{"formula": "WAl5", "sg": "P6322", "case": "(10-10) surface, 8.4 Å film", "xc": "DFT (r2SCAN)", "electron work function [eV]": 4.23}
{"formula": "YSc2InN4", "sg": "I-4m2", "case": "neutral Sc-on-In antisite, 32-site supercell", "xc": "DFT (PBE)", "average outward relaxation of the first-neighbor shell around the defect [Å]": -0.071, "maximum host-atom displacement [Å]": 0.076}
{"formula": "NaSn2As2", "sg": "R-3m", "case": "(11-20) facet, 6.1-Å-thick slab", "xc": "DFT (PBEsol)", "DOS within ~0.2 eV of EF [states/eV per atom]": 0.878}
{"formula": "LuLa", "sg": "P-6m2", "xc": "DFT (PBEsol)", "cell length a [Å]": 3.543, "length of lattice vector c [Å]": 5.715, "calculated density [g/cm3]": 8.389, "mean NN distance [Å]": 3.514, "min. internuclear distance [Å]": 3.514}
{"formula": "Au2Cu", "sg": "P-3m1", "case": "(0001) facet, 19.9-Å-thick slab", "xc": "DFT (PBEsol)", "surface energy γ [J m⁻²]": 0.83}
{"formula": "boron monophosphide", "sg": "P-6m2", "case": "neutral P vacancy (site 1 of 2), 36-site supercell", "xc": "rev-vdW-DF2", "average outward relaxation of the first-neighbor shell around the defect [Å]": -0.053, "maximum host-atom displacement [Å]": 0.053}
{"formula": "SnSiO4", "sg": "Cmmm", "case": "(010) surface, 13.0 Å film", "xc": "HSE06@PBE", "CBM depth below vacuum [eV]": 5.57}
{"formula": "ScNbN2Br2", "sg": "Pmm2", "case": "ultrathin sheet, 2-layer", "xc": "DFT (LDA)", "cleaving energy [J m⁻²]": 0.30}
{"formula": "In2TeSe", "sg": "P63mc", "xc": "r2SCAN+D3(BJ)", "cell length a [Å]": 4.173, "length of lattice vector c [Å]": 17.53}
{"formula": "Co4NiSi10", "sg": "C2/m", "case": "substitutional Ga impurity at the Si site (site 4 of 5), 1-in-30 replacement", "xc": "DFT (LDA)", "remark": "doubtful: it includes the strain energy of another functional's geometry", "ΔE_sub [eV]": 0.37}
{"formula": "CuZnSe2", "sg": "R3m", "case": "(11-20) surface, 7.8 Å film", "xc": "DFT (PBE)", "DOS within ~0.2 eV of EF [states/eV per atom]": 0.554}
{"formula": "PtCu4", "sg": "Immm", "xc": "DFT (PBE)", "volume [Å³ per atom]": 12.8}
{"formula": "H2P2ZrO6", "sg": "P-3m1", "case": "ultrathin sheet, 1 ML", "xc": "PBE+D3(BJ)", "CBM depth below vacuum [eV]": 2.20}
{"formula": "Sn2ZrTiO6", "sg": "R3m", "xc": "MACE-MPA-0 (machine-learned potential)", "ΔHf [eV atom⁻¹]": -2.49}
{"formula": "TiWRh2", "sg": "P4/mmm", "case": "(110) surface, 7.9 Å film", "xc": "rev-vdW-DF2", "DOS within ~0.2 eV of EF [states/eV per atom]": 1.013}
{"formula": "WVSe2S2", "case": "ultrathin sheet", "xc": "PW91", "remark": "doubtful: it includes the strain energy of another functional's geometry", "ΔHf [eV atom⁻¹]": -0.73}
{"formula": "Fe2SSe", "sg": "P21/m", "case": "ultrathin sheet, 2-layer", "xc": "r2SCAN+rVV10", "remark": "doubtful", "theoretical energy gap [eV]": 0.00}
{"formula": "Co2InSb", "sg": "C2/m", "xc": "DFT (PBEsol)", "volume [Å³ per atom]": 15.9}
{"formula": "zinc tin nitride", "sg": "R3m", "case": "(11-20) facet, 8.5-Å-thick slab", "xc": "DFT (PBEsol)", "remark": "doubtful: it includes the strain energy of another functional's geometry", "surface energy γ [J m⁻²]": 1.45}
{"formula": "CsPbBrCl2 perovskite", "sg": "P4/mmm", "xc": "PET-OMat-S+D3(BJ) (machine-learned potential)", "remark": "doubtful: the cell and its end members may not have kept one structure", "ΔE_mix vs. Pm-3m CsPbBr3 and Pm-3m CsPbCl3 [meV per atom]": 1.828}
{"formula": "Cu2O", "sg": "Pn-3m", "case": "neutral Cu vacancy, 24-atom cell, O-rich", "xc": "r2SCAN+D3(BJ)", "remark": "doubtful: it includes the strain energy of another functional's geometry", "ΔEf [eV]": -0.10}
{"formula": "Hf2ZrTiCu4Si8", "sg": "I4mm", "xc": "DFT (PBE)", "calculated density [g/cm3]": 6.729, "mean NN distance [Å]": 2.527, "cell length a [Å]": 5.197, "length of lattice vector c [Å]": 17.81, "mean Zr–neighbor distance (12 nearest neighbors) [Å]": 2.818, "mean Ti–neighbor distance (12 nearest neighbors) [Å]": 2.804}
{"formula": "Mg2SnSiN4", "sg": "Pc", "xc": "PET-OMAD-S (machine-learned potential)", "elastic-constant Debye temperature TD [K]": 610.7}
{"formula": "LaCoSi", "sg": "P4/nmm", "xc": "DFT (PBE)", "volume [Å³ per atom]": 20.1}
{"formula": "yttrium sesquioxide", "sg": "P-421c", "case": "(001) facet, 8.8-Å-thick slab", "expt.": "Y2O3 (cubic, Ia-3): mean surface energy 1.66 J/m² (surface enthalpy)", "xc": "MACE-MPA-0 (machine-learned potential)", "surface energy γ [J m⁻²]": 1.28}
{"formula": "Ru5Rh", "sg": "C2/m", "xc": "DFT (PBEsol)", "theoretical energy gap [eV]": 0.00}
{"formula": "Pb2SeTe", "sg": "R-3m", "case": "(11-20) facet, 4.4-Å-thick slab", "xc": "DFT (LDA)", "surface energy γ [J m⁻²]": 0.35}
{"formula": "Ba3AlAs3", "sg": "Cmce", "case": "neutral As vacancy (next to 1 Al), 28-site supercell", "xc": "DFT (PBE)", "remark": "doubtful: the moment doesn't fit the electron count, so bands are partly filled on this k-mesh", "theoretical largest eigenvalue gap in the neighborhood of the Fermi level [eV]": 0.253, "theoretical E_LUMO − E_HOMO [eV]": 0.000}
{"formula": "TiB", "sg": "Pnma", "expt.": "a = 6.14, b = 3.06, c = 4.57 Å (polycrystal, Debye-Scherrer X-ray powder diffraction, on the paper's own axes), density 4.57 g/cm³", "xc": "DFT (LDA)", "cell length a [Å]": 6.012, "b [Å]": 3.010, "length of lattice vector c [Å]": 4.493, "calculated density [g/cm3]": 4.792, "mean NN distance [Å]": 2.053, "min. internuclear distance [Å]": 1.789}
{"formula": "Bi2Br2ClI3", "case": "sheet", "xc": "DFT (LDA)", "theoretical energy gap [eV]": 2.58}
{"formula": "K2Au2GeSe4", "sg": "Fddd", "case": "(010) facet, 10.5-Å-thick slab", "xc": "PET-MAD-S 1.6 (machine-learned potential)", "surface energy γ [J m⁻²]": 0.23}
{"formula": "Al2AsBi", "sg": "P3m1", "xc": "DFT (PBEsol)", "cell length a [Å]": 4.233, "length of lattice vector c [Å]": 6.996, "calculated density [g/cm3]": 5.167, "mean NN distance [Å]": 2.542, "min. internuclear distance [Å]": 2.478}